Calculated properties

With PET-OMAD-S (machine-learned potential), we obtain for CaZnC2O6 (space group R-3, no. 148) a C44 of 36.21 GPa, a νH of 0.327, a longitudinal wave velocity of the polycrystalline aggregate of 6.492 km s⁻¹, an aggregate shear-wave velocity VS of 3.290 km s⁻¹ and a θD from the mean sound velocity of 498.9 K.

Calculations on Cu (space group Fm-3m) with DFT (PBEsol) yield a C44 of 94.63 GPa, a νH of 0.342, a longitudinal wave velocity of the polycrystalline aggregate of 5.196 km s⁻¹, an aggregate shear-wave velocity VS of 2.544 km s⁻¹ and a θD from the mean sound velocity of 379.2 K. Experimentally, it has a C44 of 75.7 GPa (fcc), a Poisson's ratio of 0.35 (fcc, 293 K), a longitudinal speed of sound of 5010 m/s (298 K, rolled), a transverse speed of sound of 2325 m/s (298 K, annealed) and a Debye temperature of 310 K (fcc, 298 K).

Calculations on B2 PdCu with DFT (r2SCAN) yield a C44 of 96.29 GPa, an intraband plasma frequency ωp (isotropic average) of 5.981 eV, a directionally averaged resistivity–mean free path product of 9.780 10⁻¹⁶ Ω m² and a νH of 0.367.

Calculations on ZnTe (space group F-43m) (at 2 GPa) with DFT (PBEsol) yield a C44 of 33.51 GPa, a νH of 0.319, a longitudinal wave velocity of the polycrystalline aggregate of 3.951 km s⁻¹, an aggregate shear-wave velocity VS of 2.037 km s⁻¹ and a θD from the mean sound velocity of 226.4 K. In experiments on ZnTe (F-43m) at ambient pressure, the Poisson's ratio is 0.3, the longitudinal speed of sound is 3.8 km/s (298 K) and the Debye temperature is 225.3 K (from elastic constants, ultrasonic elastic constants at low temperature). In experiments on ZnTe (cubic, F-43m) at ambient pressure, the C44 is 30.8 GPa.

Calculations on BeHgZnTe3 (space group P3m1, no. 156) with PET-OMAD-S (machine-learned potential) yield a C44 of 14.47 GPa, a νH of 0.333, a longitudinal wave velocity of the polycrystalline aggregate of 3.308 km s⁻¹, an aggregate shear-wave velocity VS of 1.656 km s⁻¹ and a θD from the mean sound velocity of 182.1 K.

Calculations on In2GaSb3 (space group I-4m2) with DFT (PBEsol) yield a C44 of 29.12 GPa, a νH of 0.286, a HV (empirical estimate) of 3.410 GPa, a longitudinal wave velocity of the polycrystalline aggregate of 3.651 km s⁻¹, an aggregate shear-wave velocity VS of 2.000 km s⁻¹ and a θD from the mean sound velocity of 207.9 K.

With PET-MAD-S 1.6 (machine-learned potential), we obtain for Ti2VCN2 (space group P3m1, no. 156) a C44 of 186.1 GPa, a νH of 0.253, a longitudinal wave velocity of the polycrystalline aggregate of 9.213 km s⁻¹, an aggregate shear-wave velocity VS of 5.298 km s⁻¹ and a θD from the mean sound velocity of 829.5 K.

With PET-OMAD-S (machine-learned potential), we obtain for Ruddlesden-Popper Ba2SnO4 a C44 of 39.55 GPa, a νH of 0.286, a longitudinal wave velocity of the polycrystalline aggregate of 5.099 km s⁻¹, an aggregate shear-wave velocity VS of 2.793 km s⁻¹ and a θD from the mean sound velocity of 365.8 K.